Simulation summary

NaScAs2O7 (C2) by r2SCANh => calculated electronic band gap 5.50 eV
tricalcium dinitride (P3̄m1), (112̄0) surface plane, 5.8 Å thin film by PET-MAD-S 1.6 (machine-learned potential) => surface energy γ 1.31 J/m2
FeCoNiGa (I4̄m2), neutral Ni on the Ga site, 32-atom cell, μi = μi(pure element) by r²SCAN (remark: doubtful: it includes the strain energy of another functional's geometry) => formation energy 0.64 eV
zinc germanium dinitride (I4̄2d) by r²SCAN => volume per atom 11.4 Å³ per atom; vs experimental value: ZnGeN2 (Pna21): volume 11.40 Å³/atom (diffraction)
perovskite calcium metaplumbate by r²SCAN => volume per atom 13.7 Å³ per atom
TaMo₇ (P4/mmm), neutral Mo vacancy defect (site 3 of 4), 32-atom cell, Ta-rich growth conditions by PBEsol => formation energy 3.56 eV
HfTiNbSi₆ (Imm2), (110) surface plane, 9.1 Å thin film by PET-OMat-S (machine-learned potential) => surface energy γ 1.31 J/m2
Ca₂OCl₂ (P3̄m1) by r2SCAN+D3(BJ) => electron effective mass 0.84 mₑ
Sc₂InN₃ (P4/mmm), Se at the N position (next to 1 In and 5 Sc), 1 out of 24 by HSE06 (remark: doubtful: it includes the strain energy of another functional's geometry) => ΔE_sub 3.08 eV
RbGaBiH (P3m1), Te at the Bi position, x_Te = 16.7% by r²SCAN => cell parameter a 4.565 Å, length of lattice vector c 6.221 Å, volume change per atom 0.826 %
ordered FeCoSi₀.₅Ge₀.₅ (Pmn2₁) by r²SCAN => avg. distance from Ge to its 10 NNs 2.501 Å
ScHfAu4, (010) film, about 9 Å thick ({100} on the underlying tetragonal axes) by r²SCAN => D(E) averaged from about 0.2 eV below to about 0.2 eV above EF 0.473 states/eV per atom
CaInVF₆ (P312), neutral interstitial F, calculated in a cell of 27 atoms by PBEsol+DMFT => maximum PM-phase persistent d-shell moment 1.959 μB, largest instantaneous d-electron local moment 2.102 μB
MnFe3 (P63/mmc), (0001) surface, 3.9 Å film by PBEsol (remark: doubtful) => surface energy γ 3.10 J/m2
ThRh₂B₂C (I4/mmm), (100) surface plane, 7.7 Å thin film by MS-B86bl => D(E) averaged from about 0.2 eV below to about 0.2 eV above EF 0.372 states/eV per atom
TiNb2As (P1), neutral Ti vacancy, 32-atom cell by r²SCAN => D(E) averaged from about 0.4 eV below to about 0.4 eV above EF 0.771 states/eV per atom
GaB₄As₃PSb (P1) by HSE06 => crystallographic density Dx 5.255 g cm⁻³, average nearest-neighbor distance 2.083 Å, cell parameter a 5.009 Å, unit-cell edge length b 6.085 Å, length of lattice vector c 6.098 Å, avg. distance from P to its 3 NNs 1.983 Å
ordered ZnSe₀.₇₅Te₀.₂₅ (I4̄2m), neutral Se on the Te site, calculated in a cell of 32 atoms by r²SCAN => calculated maximum bandgap in the neighbourhood of the Fermi energy 1.669 eV, calculated energy gap between occupied and unoccupied states 1.669 eV
Ba₄GeP (P4/mmm), As at the P position, 1 out of 4 by HSE06 => D(E) averaged from about 0.4 eV below to about 0.4 eV above EF 0.465 states/eV per atom
CaPdTeO₆ (P312) by optB86b-vdW => calculated electronic band gap 1.90 eV
copper indium ditelluride (I4̄2d) by DD-PBE0 => calculated maximum bandgap in the neighbourhood of the Fermi energy 0.543 eV, calculated energy gap between occupied and unoccupied states 0.543 eV; vs experimental value: band gap 0.95 eV
YFeF₆ (C2/m), free-standing 2D crystal, layer count 2 by HISS => CBM depth below vacuum 5.31 eV
ordered In₀.₂₅Ga₀.₇₅P₀.₅As₀.₅ (Cm), (010) surface plane, 10.0 Å thin film by BLYP+D3 => CBM depth below vacuum 3.66 eV
LaAuAgGe2 (I-4m2), (100) surface, 6.5 Å film by HSE06 => work function Φ 3.88 eV
CaSc₄Ga₅ (P4/mmm), (110) surface plane, 4.8 Å thin film by HSE06 (remark: doubtful: it includes the strain energy of another functional's geometry) => surface energy γ 1.05 J/m2
Ti3Cu2Al4 (C2/m), (010) surface, 8.5 Å film by AM05 => D(E) averaged from about 0.2 eV below to about 0.2 eV above EF 0.806 states/eV per atom
TaWMoP₃ (R3), vanadium at the Ta position, 1 out of 4 by r²SCAN => cell parameter a 5.629 Å, length of lattice vector c 9.626 Å, mean dopant-site bond length (CN = 6) 2.417 Å, volume change per atom -1.319 %
alpha-divanadium pentoxide, H at the O position (1-fold site), x_H = 10% by PBEsol => net spin magnetisation per cell 0.992 μB, largest local spin magnetic moment μ_spin 0.420 μB
ordered Ga₀.₂₅Al₀.₇₅N (P4̄m2), Hg at the Al position (site 2 of 2), 1 out of 24 by LDA => net spin magnetisation per cell 1.001 μB, largest local spin magnetic moment μ_spin 0.113 μB
Ag₁₄InSn (P4/mmm), neutral O interstitial, calculated in a cell of 32 atoms by LDA => D(E) averaged from about 0.4 eV below to about 0.4 eV above EF 0.273 states/eV per atom
MgGeAsP (I2₁2₁2₁) by HSE06 => calculated electronic band gap 2.02 eV
La2CrO6 (C2/c), S substituting for O (site 3 of 3), 1 in 24 by HSE06 => calculated maximum bandgap in the neighbourhood of the Fermi energy 2.737 eV, calculated energy gap between occupied and unoccupied states 2.737 eV; vs experimental value: undoped La2CrO6 (C2/c): band gap 2.39 eV (powder, diffuse reflectance absorption edge)